## SrCdIn2Ge in No. 107
PBEsol results
Drude plasma energy (mean over directions): 3.791 eV
Drude plasma energy (in the basal plane): 4.163 eV
Drude plasma energy (along c): 2.908 eV
resistivity times mean free path, ρλ (mean over directions): 26.32 10⁻¹⁶ Ω m²
resistivity times mean free path, ρλ (in the basal plane): 22.92 10⁻¹⁶ Ω m²
resistivity times mean free path, ρλ (along c): 37.40 10⁻¹⁶ Ω m²

## Ti3Co2Cu in No. 123, (001) in-plane biaxial strain of +3%
LDA results
density of states within about 0.2 eV of the Fermi level: 1.166 states/eV per atom
largest spin moment on one atom: 0.000 μB

## HgPb4S5 in R-3m
r2SCAN results
hole mass (harmonic mean over directions): 0.354 m_e

## ZnAlPS in No. 160, (10-10) in-plane biaxial strain of +1%
PET-MAD-S 1.6 (machine-learned potential) results
energy relative to the unstrained cell: 2.047 meV/atom
mean in-plane stress, positive in tension: 1.547 GPa

## Be2CdSe3 in No. 9
PBEsol results
bulk modulus: 68 GPa

## SnSSe in No. 11
r2SCAN+rVV10 results
mean distance from the Sn site to its 6 nearest neighbours: 2.642 Å

## SrFe2Sb2 in P-3m1
HSE12s results
remark: doubtful: it relaxed to a cell whose proportions differ from the given one's by over 8%; without LO-TO splitting
highest zone-center phonon: 217 cm-1

## Sc3Rh2Pt in No. 123
PBEsol results
remark: doubtful
density of states within about 0.2 eV of the Fermi level: 0.472 states/eV per atom

## Ti2Pd in No. 129
HSE06 results
density of states within about 0.2 eV of the Fermi level: 0.747 states/eV per atom

## Ba3Sc3Ge2SbO14 in No. 150
r2SCAN results
lowest optical phonon at the zone centre (negative if imaginary): -75.69 cm⁻¹
mean electronic relative permittivity: 3.376
long-wavelength refractive index (mean over directions): 1.837
birefringence (extraordinary less ordinary index): 0.022

## Mg4LaAg in No. 123
r2SCAN+rVV10 results
formation energy: -0.11 eV/atom

## In2Ga2PAs3 in R3m, +1% biaxial strain in the (10-10) plane
HSE06 results
calculated band gap: 0.43 eV

## YHfCu4Al2 in No. 187
HSE06 results
formation energy: -0.37 eV/atom

## CuSe (copper(II) selenide) in No. 59
rVV10 results
density of states within about 0.2 eV of the Fermi level: 0.510 states/eV per atom

## Zr2Zn2Sn in No. 65
HSE03 results
density of states within about 0.2 eV of the Fermi level: 0.431 states/eV per atom

## bixbyite In2O3 in Ia-3, +1.2% biaxial strain in the (001) plane
GW (G₀W₀@r2SCAN) results
calculated smallest direct gap: 1.873 eV
experiment: unstrained In2O3 (cubic bixbyite, Ia-3): band gap = 2.7 eV (single crystal, photoemission)

## Fe2SnPb in No. 44
BEEF-vdW results
volume: 19.8 Å³/atom

## AuAg2In in No. 22
HSE06 results
volume: 18.6 Å³/atom

## Cd3ZnTe4 in Amm2, -3% uniaxial strain along [100]
PBEsol results
calculated smallest direct gap: 0.546 eV

## Sr2AuZn in No. 38
PBEsol results
resistivity at 300 K: 20.4 μΩ cm

## BaSrPdZn in No. 160
PBEsol results
remark: doubtful
mean Fermi velocity: 3.164 10⁵ m/s
resistivity times mean free path, ρλ (along c): 34.03 10⁻¹⁶ Ω m²

## CoPd3 in No. 123
HSE06 results
density of states within about 0.2 eV of the Fermi level: 0.343 states/eV per atom
spin polarisation near the Fermi level: -25.42 %
largest spin moment on one atom: 2.513 μB
experiment: CoPd3 (alloy, Fm-3m): ordered moment = 2 μB (for Co, neutron diffuse scattering)

## BaAg2Se2 in No. 164
PET-OMAD-S (machine-learned potential) results
remark: without LO-TO splitting
highest zone-center phonon: 162 cm-1

## In4AlSbP4 in No. 44
r2SCAN results
electron effective mass: 0.09 m_e

## ZrWV4 in No. 216
HSE06 results
density of states within about 0.2 eV of the Fermi level: 1.128 states/eV per atom
elastic constant C11: 172.2 GPa
elastic constant C12: 225.3 GPa
elastic constant C44: 27.11 GPa

## C2H6Zn in No. 14, 0.5 GPa
rVV10 results
calculated smallest direct gap: 4.289 eV

## TaNbMn in No. 74
HSE06 results
calculated band gap: 0.00 eV

## Li2O (lithium oxide) in No. 225
PBEsol results
volume: 8.0 Å³/atom
experiment: volume = 8.23 Å³/atom (diffraction)

## CsTiO6I in No. 149, (0001) in-plane biaxial strain of -1%
r2SCAN results
remark: without LO-TO splitting
highest zone-center phonon: 701 cm-1

## InGe2Te3 in No. 164
LDA results
volume: 26.6 Å³/atom

## Te (tellurium) in No. 152, -0.5% strain applied along the [0001] axis
PBEsol+D3 results
remark: doubtful: it relaxed to a cell whose proportions differ from the given one's by over 8%; without LO-TO splitting
highest zone-center phonon: 129 cm-1
experiment: unstrained Te (P3121): highest zone-centre phonon = 141.2 cm⁻¹ (powder, Raman)

## CsAgSe in P63/mmc
HSE06 results
formation energy: -0.80 eV/atom